Simulation summary

DFT-HSE06 run on beta-zirconium nitride bromide finished: calculated direct gap Eg^dir = 3.04 eV
DFT-HSE06 run on BiB2AsO6 [P1] finished: calculated direct gap Eg^dir = 4.59 eV, calculated E_gap with SO coupling = 3.99 eV, calculated density = 5.02 g/cm3, energy relative to competing phases = 44 meV/atom
DFT-HSE06 run on KAuCl₃ [No. 12] finished: calculated direct gap Eg^dir = 1.40 eV
DFT-HSE06 run on RbCuCl₂ [No. 15] finished: calculated direct gap Eg^dir = 3.84 eV
DFT-HSE06 run on PdTa₂S₆ [No. 12] finished: calculated direct gap Eg^dir = 0.72 eV
DFT-r2SCAN run on Mn4Al5Cr3O16 [P2] finished: calculated direct gap Eg^dir = 2.64 eV
r²SCAN+U+rVV10 run on wolframite-type MnMoO4 [P2/c] finished: calculated direct gap Eg^dir = 1.82 eV
DFT-HSE06 run on TlBO₃ [No. 167] finished: calculated direct gap Eg^dir = 2.79 eV
r²SCAN0 run on MgSiF6 [I4/m] finished: calculated direct gap Eg^dir = 11.58 eV, calculated density = 2.96 g/cm3, energy relative to competing phases = -68 meV/atom
r²SCAN+U run on RuV₃O₈ [No. 12] finished: calculated direct gap Eg^dir = 0.39 eV
DFT-HSE06 run on M-yttrium orthotantalate [No. 15] finished: calculated direct gap Eg^dir = 5.91 eV, calculated density = 7.56 g/cm3, energy relative to competing phases = 6 meV/atom [measured: band gap 5.0 eV (transmittance); YTaO4 (phase not stated): density 7.5 g/cm³ (Nb-activated phosphor)]
r²SCAN+rVV10 run on Fe2OBr2F [P-1] finished: calculated direct gap Eg^dir = 0.74 eV